ZrTi7N8 in C2/m, no. 12, +1% (001) biaxial strain by PBEsol → N(E) within ~0.4 eV of EF 0.400 states/eV per atom, energy relative to the unstrained structure 3.152 meV atom⁻¹, mean in-plane stress σ∥ (positive = tensile) 5.510 GPa
NaLiNb2O6 in R3, no. 146, +1.6% biaxial strain in (11-20), no Poisson relaxation by revPBE → electron effective mass m* 1.23 m_e
Ca2MgZn3O6 in R3, no. 146, -3% (0001) biaxial strain by HSE06@PBE → computed direct gap Eg,dir 3.446 eV
AlInGa6Sb8 in F-43m, no. 216, +1% (110) biaxial strain by PET-OMat-S (machine-learned potential) → energy relative to the unstrained structure 1.756 meV atom⁻¹, mean in-plane stress σ∥ (positive = tensile) 0.893 GPa
InGaN2 in P-4m2, no. 115, ε_[001] = +4.5%, uniaxial by LDA → lowest zone-center optical phonon frequency (negative if imaginary) 143.4 cm⁻¹
Mo2N in P-3m1, no. 164 by PBE → atomic volume 12.3 Å^3/atom [measured: Mo2N (I41/amd): volume = 11.76 Å³/atom (diffraction)]
MnC2O6 in P21/c, no. 14, +2.4% (001) biaxial strain by PBE+D3(BJ) → highest spin moment of any atom 2.897 Bohr magnetons, energy relative to the unstrained structure 0.163 meV atom⁻¹, mean in-plane stress σ∥ (positive = tensile) 0.312 GPa
Si4Ge3C in P-43m, no. 215, ε_[111] = -1.5%, uniaxial by PET-OMAD-S (machine-learned potential) → atomic volume 17.8 Å^3/atom
GeScSb3S7 in P3m1, no. 156 by LDA → atomic volume 21.6 Å^3/atom
SnS in Pnma, no. 62 by LDA → computed bandgap energy 0.62 eV [measured: band gap = 1.06 eV (single crystal, 300 K, indirect, XPS and IPES)]
WMoB in P3m1, no. 156, lattice fixed to that of WMoC by PBE → N(E) within ~0.2 eV of EF 0.383 states/eV per atom, mean Fermi velocity ⟨vF⟩ 5.985 10⁵ m/s
HfSi2N4 in Pm, no. 6, uniaxial [010] strain of -3%, laterally clamped by GFN1-xTB (tight binding) → energy relative to the unstrained structure 10.90 meV atom⁻¹, stress along the uniaxial loading direction (positive for tension) -9.588 GPa
PtCu4Al5 in C2/m, no. 12 by PET-OMat-S (machine-learned potential) → atomic volume 14.4 Å^3/atom
VNbO4 in Pmma, no. 51, spin-polarized, FM by PBEsol → atomic volume 17.6 Å^3/atom
Ba2FeWO6 in Fm-3m, no. 225, +1% (001) biaxial strain by PBEsol → N(E) within ~0.2 eV of EF 0.243 states/eV per atom, spin polarization near the Fermi level -100 %, highest spin moment of any atom 3.651 Bohr magnetons, energy relative to the unstrained structure 1.508 meV atom⁻¹, mean in-plane stress σ∥ (positive = tensile) 2.013 GPa [measured: unstrained Ba2FeWO6 (I4/m): ordered moment = 3.49 μB (for Fe, 10 K, neutron powder diffraction)]
BaSrHf2O6 in P4/mmm, no. 123, ε_[010] = -2%, uniaxial by PBE → energy relative to the unstrained structure 4.572 meV atom⁻¹, stress along the uniaxial loading direction (positive for tension) -4.914 GPa